{"compound": "Heusler FeCo2In", "space_group": "Fm-3m", "method": "DFT (r2SCAN)", "remark": "doubtful", "mean density of states in a window of roughly ±0.2 eV centred on E_F [states/eV per atom]": 0.537, "spin polarization ratio near the Fermi energy [%]": -37.76}
{"compound": "CoPd3", "space_group": "P4/mmm", "measured": "CoPd3 (alloy, Fm-3m): ordered moment = 2 μB (for Co, neutron diffuse scattering)", "method": "DFT (r2SCAN)", "mean density of states in a window of roughly ±0.2 eV centred on E_F [states/eV per atom]": 0.819, "mean Fermi speed [10⁵ m/s]": 3.709, "spin polarization ratio near the Fermi energy [%]": -61.60, "largest local magnetic moment (spin contribution) [μ_B]": 2.282}
{"compound": "HfPt5", "space_group": "F-43m", "method": "LAK", "mean density of states in a window of roughly ±0.2 eV centred on E_F [states/eV per atom]": 0.483}
{"compound": "WHf3Si4", "space_group": "Pmm2", "method": "LAK", "mean density of states in a window of roughly ±0.2 eV centred on E_F [states/eV per atom]": 0.431}
{"compound": "Ag4PdCuSn2", "space_group": "Pm", "system": "under biaxial strain of +1.5% in the (001) plane, other dimensions fixed", "method": "DFT (PBEsol)", "mean density of states in a window of roughly ±0.2 eV centred on E_F [states/eV per atom]": 0.307, "total energy per atom referenced to zero strain [meV/atom]": 5.806, "⟨σ_∥⟩ (tension positive) [GPa]": 3.489}
{"compound": "Mn3Fe3Sn2", "space_group": "P-6m2", "system": "-0.5% (0001) biaxial strain", "method": "DFT (PBEsol)", "mean density of states in a window of roughly ±0.2 eV centred on E_F [states/eV per atom]": 0.792, "spin polarization ratio near the Fermi energy [%]": 27.02, "largest local magnetic moment (spin contribution) [μ_B]": 1.867, "total energy per atom referenced to zero strain [meV/atom]": 0.682, "⟨σ_∥⟩ (tension positive) [GPa]": -1.543}
{"compound": "NiCu4Al5", "space_group": "C2/m", "method": "DFT (LDA)", "mean density of states in a window of roughly ±0.2 eV centred on E_F [states/eV per atom]": 0.246}
{"compound": "GeSb2S4", "system": "sheet, at the lattice parameters of GeSb2Se4", "method": "DFT (LDA)", "remark": "doubtful", "mean density of states in a window of roughly ±0.2 eV centred on E_F [states/eV per atom]": 0.139}
{"compound": "HfTa2NbC4", "space_group": "P2/m", "system": "+3% [010]/[001] shear strain", "method": "DFT (PBEsol)", "remark": "doubtful: a label or description may not fit the structure that was computed", "mean density of states in a window of roughly ±0.2 eV centred on E_F [states/eV per atom]": 0.313, "total energy per atom referenced to zero strain [meV/atom]": 7.082, "τ [GPa]": 6.664}
{"compound": "CaFeCoAs2", "space_group": "I-4m2", "method": "DFT (PBE)", "mean density of states in a window of roughly ±0.2 eV centred on E_F [states/eV per atom]": 0.539}
{"compound": "cubic perovskite BaMoO3", "space_group": "Pm-3m", "system": "at 15 GPa", "method": "DFT (r2SCAN)", "mean density of states in a window of roughly ±0.2 eV centred on E_F [states/eV per atom]": 0.342}
{"compound": "AlPN2", "space_group": "P-6m2", "system": "at the lattice parameters of AlBN2", "method": "PBE+D3(BJ)", "mean density of states in a window of roughly ±0.2 eV centred on E_F [states/eV per atom]": 0.310, "mean Fermi speed [10⁵ m/s]": 7.051}
{"compound": "TaNb3C3", "space_group": "R3m", "system": "under biaxial strain of +1.5% in the (0001) plane, other dimensions fixed", "method": "DFT (r2SCAN)", "mean density of states in a window of roughly ±0.2 eV centred on E_F [states/eV per atom]": 0.292, "total energy per atom referenced to zero strain [meV/atom]": 11.19, "⟨σ_∥⟩ (tension positive) [GPa]": 9.257}
{"compound": "PdAu", "space_group": "R-3m", "system": "+2.4% (10-10) biaxial strain", "method": "revPBE", "mean density of states in a window of roughly ±0.2 eV centred on E_F [states/eV per atom]": 0.628, "mean Fermi speed [10⁵ m/s]": 5.226}
{"compound": "Sr2RuSnO6", "space_group": "I4/m", "method": "BLYP", "remark": "not the ground state", "mean density of states in a window of roughly ±0.2 eV centred on E_F [states/eV per atom]": 0.432, "spin polarization ratio near the Fermi energy [%]": -99.61, "largest local magnetic moment (spin contribution) [μ_B]": 1.356}
{"compound": "MoMnN", "space_group": "I-4m2", "method": "DFT (PBE)", "mean density of states in a window of roughly ±0.2 eV centred on E_F [states/eV per atom]": 0.576, "spin polarization ratio near the Fermi energy [%]": 28.34, "largest local magnetic moment (spin contribution) [μ_B]": 2.494}
{"compound": "hcp Al", "space_group": "P63/mmc", "method": "WC", "mean density of states in a window of roughly ±0.2 eV centred on E_F [states/eV per atom]": 0.411}
{"compound": "zinc-blende FeN", "space_group": "F-43m", "system": "+1.5% biaxial strain in the (001) plane, other dimensions held", "method": "DFT (PBE)", "mean density of states in a window of roughly ±0.2 eV centred on E_F [states/eV per atom]": 0.675, "mean Fermi speed [10⁵ m/s]": 3.562, "total energy per atom referenced to zero strain [meV/atom]": 7.339, "⟨σ_∥⟩ (tension positive) [GPa]": 8.143}
{"compound": "V2Ir3Cu3", "space_group": "P-4m2", "method": "PW91", "mean density of states in a window of roughly ±0.2 eV centred on E_F [states/eV per atom]": 0.952}
{"compound": "V3Mn3Sn2", "space_group": "Amm2", "method": "WC", "mean density of states in a window of roughly ±0.2 eV centred on E_F [states/eV per atom]": 0.866, "spin polarization ratio near the Fermi energy [%]": 25.04, "largest local magnetic moment (spin contribution) [μ_B]": 1.375}
{"compound": "Hf2CN", "space_group": "R-3m", "method": "MS2", "mean density of states in a window of roughly ±0.2 eV centred on E_F [states/eV per atom]": 0.216, "mean Fermi speed [10⁵ m/s]": 9.278}
{"compound": "Mn2FeO6", "system": "sheet", "method": "DFT (PBE)", "remark": "not the ground state", "mean density of states in a window of roughly ±0.2 eV centred on E_F [states/eV per atom]": 0.543, "spin polarization ratio near the Fermi energy [%]": -100, "largest local magnetic moment (spin contribution) [μ_B]": 2.647}
{"compound": "Fe4Co5Pt", "space_group": "Cmmm", "system": "+1% uniaxial strain along [001]", "method": "DFT (PBEsol)", "mean density of states in a window of roughly ±0.2 eV centred on E_F [states/eV per atom]": 0.963, "spin polarization ratio near the Fermi energy [%]": -64.25, "largest local magnetic moment (spin contribution) [μ_B]": 2.582, "total energy per atom referenced to zero strain [meV/atom]": 0.786, "axial stress under uniaxial loading (tensile positive) [GPa]": 2.333}
{"compound": "tetragonal WSi2", "space_group": "I4/mmm", "system": "-1.5% biaxial strain in the (001) plane", "method": "DFT (r2SCAN)", "mean density of states in a window of roughly ±0.2 eV centred on E_F [states/eV per atom]": 0.072}
{"compound": "ordered Ta0.5Nb0.5ZrSi2", "space_group": "Pmmm", "method": "DFT (r2SCAN)", "mean density of states in a window of roughly ±0.2 eV centred on E_F [states/eV per atom]": 0.432}
{"compound": "Ni4AgCuIn2", "space_group": "Pm", "method": "DFT (PBEsol)", "mean density of states in a window of roughly ±0.2 eV centred on E_F [states/eV per atom]": 0.522}
{"compound": "ordered Hf0.5Zr0.5NbN2", "space_group": "P2/m", "system": "at the lattice parameters of HfTiNb2N4", "method": "r²SCAN+rVV10", "mean density of states in a window of roughly ±0.2 eV centred on E_F [states/eV per atom]": 0.315}
{"compound": "cubic LaCoO3", "space_group": "Pm-3m", "system": "under 2.5 GPa", "method": "DFT (PBEsol)", "mean density of states in a window of roughly ±0.2 eV centred on E_F [states/eV per atom]": 0.829, "spin polarization ratio near the Fermi energy [%]": -80.24}
{"compound": "PbSnBi2", "space_group": "P-6m2", "method": "DFT (PBE)", "remark": "doubtful", "mean density of states in a window of roughly ±0.2 eV centred on E_F [states/eV per atom]": 0.360}
{"compound": "PdPt3SiGe3", "space_group": "Pm", "system": "under biaxial strain of +1.6% in the (010) plane, other dimensions fixed", "method": "DFT (r2SCAN)", "mean density of states in a window of roughly ±0.2 eV centred on E_F [states/eV per atom]": 0.242}
{"compound": "cubic LuH2", "method": "DFT (PBE)", "mean density of states in a window of roughly ±0.2 eV centred on E_F [states/eV per atom]": 0.193, "mean Fermi speed [10⁵ m/s]": 7.246, "isotropic shear modulus μ (Hill approximation) [GPa]": 61.88, "modulus of elasticity (Hill average) [GPa]": 151.6, "C11 [GPa]": 149.3, "C12 [GPa]": 63.18}
{"compound": "CsCl-type TiCo", "method": "DFT (LDA)", "mean density of states in a window of roughly ±0.2 eV centred on E_F [states/eV per atom]": 1.325, "mean Fermi speed [10⁵ m/s]": 3.258, "largest local magnetic moment (spin contribution) [μ_B]": 0.000}